compound	symmetry	case	functional	remark	result	lab value
TiWN	P3m1	-	r2SCAN	-	wavenumber of the lowest-lying optical phonon at the Brillouin zone centre (negative if imaginary) 164.2 cm^-1	-
SrCd2Ga2	I4/mmm	-	PBEsol	-	mean atomic volume 22.8 Å^3/atom	-
antifluorite Li2Se	-	+2% biaxial (111) strain at constant perpendicular cell length	MS2	-	theoretical minimum direct energy gap 3.917 eV	-
breithauptite (NiSb)	P6_3/mmc	-	r2SCAN	-	ρλ figure of merit for basal-plane transport 9.839 10⁻¹⁶ Ω m²; ρλ product along [001] 10.35 10⁻¹⁶ Ω m²	-
Heusler ZrAu2In	-	-	PBEsol	doubtful	mean magnitude of the group velocity on the Fermi surface 7.034 10⁵ m/s	-
dolomite CaMgC2O6	R-3	under 12 GPa	PBEsol	without LO-TO splitting	maximum zone-center phonon frequency (no LO-TO splitting) 1502 cm^-1	CaMgC2O6 (R-3) at ambient pressure: highest zone-centre phonon 1441 cm⁻¹ (295 K, Raman)
Rh2AlZn	P4/mmm	-	AM05	-	mean atomic volume 13.1 Å^3/atom	-
cubic GaAs	-	-	PBEsol	-	mean atomic volume 22.7 Å^3/atom	volume 22.59 Å³/atom (diffraction)
AlBAs2	P-4m2	-	PBE	-	Hill shear modulus 61.45 GPa; VRH Young's modulus 149.8 GPa; highest Γ-point phonon frequency of the simulation cell 592.7 cm^-1; Poisson's ratio from the Hill-averaged bulk and shear moduli 0.219; polycrystalline longitudinal sound velocity 6.378 km/s; aggregate shear-wave velocity VS 3.826 km/s	-
B11 TiCu	-	(110)-plane biaxial strain: -3.6%	PBE	-	mean atomic volume 13.8 Å^3/atom	unstrained TiCu (P4/nmm): volume 14.22 Å³/atom (diffraction)
Ga3Pt	Pm-3n	-	WC	-	mean density of states in a window of roughly ±0.2 eV centred on EF 0.394 states/eV per atom	-
Ag2PtCl6	Fm-3m	at the lattice parameters of K2PtCl6	r2SCAN	-	average nearest-neighbor distance ⟨dNN⟩ 2.578 angstrom; Ag-site bond length averaged over the 12 nearest neighbours 3.461 angstrom	-
TiCuAl	P3m1	-	PBEsol	-	C44 43.33 GPa; Poisson's ratio from the Hill-averaged bulk and shear moduli 0.322; polycrystalline longitudinal sound velocity 5.770 km/s; aggregate shear-wave velocity VS 2.954 km/s; ΘD (elastic) 404.9 K	-
2H-MoSSe	-	(0001)-plane biaxial strain: +1%	rev-vdW-DF2	without LO-TO splitting	maximum zone-center phonon frequency (no LO-TO splitting) 426 cm^-1	MoSSe (Janus 2H-type monolayer, P3m1): highest zone-centre phonon 444 cm⁻¹ (monolayer, 10 K, Raman)
NaNbS2	P6_3/mmc	-0.5% [0001] uniaxial strain	PBEsol	-	directionally averaged hole effective mass (harmonic mean) 0.629 m_e	-
LiBSiO4	I-4	+1.6% biaxial (001) strain at constant perpendicular cell length	PBEsol	-	average nearest-neighbor distance ⟨dNN⟩ 1.585 angstrom; shortest Li–neighbor distance in the first coordination shell 2.064 angstrom; longest Li bond length in the first coordination shell 2.064 angstrom	-
La2PTe	P4/mmm	-	PBEsol	doubtful	mean density of states in a window of roughly ±0.4 eV centred on EF 0.418 states/eV per atom	-
ZrVN	P4/nmm	-	r2SCAN	-	C33 442.3 GPa; C44 136.5 GPa; Poisson's ratio from the Hill-averaged bulk and shear moduli 0.239; polycrystalline longitudinal sound velocity 7.939 km/s; aggregate shear-wave velocity VS 4.648 km/s; ΘD (elastic) 656.7 K	-
ScAuGe	P6_3mc	under 2.5 GPa	PBEsol	doubtful	room-temperature resistivity 51.7 uOhm cm	ScAuGe (P63mc) at ambient pressure: resistivity 60 μΩ cm (polycrystal, 300 K)
CaRh2P2	I4/mmm	-	PBEsol	-	mean atomic volume 15.3 Å^3/atom	-
Sc2Si	P6_3/mmc	-	r2SCAN	without LO-TO splitting	maximum zone-center phonon frequency (no LO-TO splitting) 327 cm^-1	-
CaZn2O3	I4/mmm	-	SevenNet-0 (machine-learned potential)	-	Hill shear modulus 51.58 GPa; VRH Young's modulus 137.1 GPa; C11 196.5 GPa; C12 82.26 GPa; C13 104.2 GPa; C33 242.8 GPa	-
B2 RuAl	Pm-3m	+2.4% biaxial strain in the (001) plane, other dimensions held	optB88-vdW	-	mean density of states in a window of roughly ±0.2 eV centred on EF 0.870 states/eV per atom; mean magnitude of the group velocity on the Fermi surface 5.112 10⁵ m/s; directionally averaged bare plasma frequency 7.418 eV; unscreened plasma energy in the basal plane 7.393 eV; c-axis Drude plasma frequency 7.467 eV; (ρλ)_avg over directions 5.816 10⁻¹⁶ Ω m²	-
CsRb3Pd2C4	Cm	-	PBEsol	-	formation energy 0.07 eV atom⁻¹	-